Computed values

## D022 VNi3
BEEF-vdW, with its ensemble's spread results
energy of formation: -0.22 eV per atom

## chalcostibite CuSbS2 (Pnma)
optB88-vdW results
energy of formation: -0.31 eV per atom
lab value: formation enthalpy -119 kJ/mol (298 K, EMF)

## Sr2SnSe5 (P2_12_12)
r2SCAN0 results
energy of formation: -1.43 eV per atom

## TlInP2Se6 (P-1)
revTPSS results
energy of formation: -0.29 eV per atom

## rutile-type MnF2
HSEsol results
energy of formation: -2.92 eV per atom
lab value: formation enthalpy -190 kcal/mol (298 K)

## GaCl3 (C2/m)
PET-MAD (a learned potential that was trained on r2SCAN), at its own relaxed structure and not DFT's results
energy of formation: -1.31 eV per atom
lab value: formation enthalpy -525 kJ/mol (298 K, thermochemical tables)

## beryllonite (NaBePO4) (P21/c)
HSE06+D3 results
energy of formation: -2.62 eV per atom

## KPb2Cl5 (P21/c)
r2SCAN+D4 results
remark: it relaxed far from the starting structure
energy of formation: -1.67 eV per atom

## D023 ZrAl3 (I4/mmm)
DFT-r2SCAN results
energy of formation: -0.53 eV per atom
lab value: formation enthalpy -196 kJ/mol (Knudsen effusion)

## Hf5Sn3 (P6_3/mcm), based on the r2SCAN crystal structure
RPA results
remark: from white Sn
energy of formation: -0.43 eV per atom

## Gd(NO3)(OH)2 (P2_1)
r2SCAN+D3 results
energy of formation: -1.64 eV per atom

## L12 ScRh3
MACE-MPA-0 (a learned potential that was trained on PBE), at its own relaxed structure and not DFT's results
energy of formation: -0.61 eV per atom
lab value: formation enthalpy -207 kJ/mol, or -0.536 eV per atom (give or take 0.015, by direct synthesis calorimetry)

## Pd2MnSn (Fm-3m)
BEEF-vdW, with its ensemble's spread results
energy of formation: -0.44 eV per atom

## α-Bi2O2(SeO3) (Aem2)
B3LYP results
energy of formation: -1.11 eV per atom
lab value: formation enthalpy -902.5 kJ/mol (298.15 K, determinations scatter widely, none recommended, solution calorimetry)

## chalcopyrite CdSnP2
DFT-PBEsol results
energy of formation: -0.09 eV per atom
lab value: formation enthalpy -89.8 kJ/mol

## CsCl-type PdAl
HSE06+D3 results
energy of formation: -1.06 eV per atom
lab value: PdAl (phase not stated): formation enthalpy -0.958 eV/atom

## EuZn2P2 (P-3m1)
r2SCAN+D3 results
energy of formation: -0.87 eV per atom

## La4FeSb2S10 (Pbcm)
r2SCAN0 results
energy of formation: -1.79 eV per atom

## rock-salt NaBr
r2SCAN+D3 results
energy of formation: -1.83 eV per atom
lab value: formation enthalpy -361 kJ/mol (compiled standard enthalpy)

## rock-salt RbCl
revPBE+D3 results
energy of formation: -2.13 eV per atom
lab value: formation enthalpy -430.86 kJ/mol, or -2.2328 eV/atom (298 K)

## Zr2Ga (I4/mcm)
DFT-PBE results
energy of formation: -0.47 eV per atom
lab value: formation enthalpy -160.2 kJ/mol (powder, high-temperature direct synthesis calorimetry)

## BaH2 (Pnma)
r2SCAN+rVV10 results
energy of formation: -0.66 eV per atom
lab value: formation enthalpy -178.7 kJ/mol (single crystal, 298 K)

## chalcopyrite ZnSnAs2
DFT-PBE results
energy of formation: -0.19 eV per atom
lab value: formation enthalpy -58.6 kJ/mol, or -0.152 eV/atom

## BaZnOS (Cmcm)
BEEF-vdW results
energy of formation: -1.86 eV per atom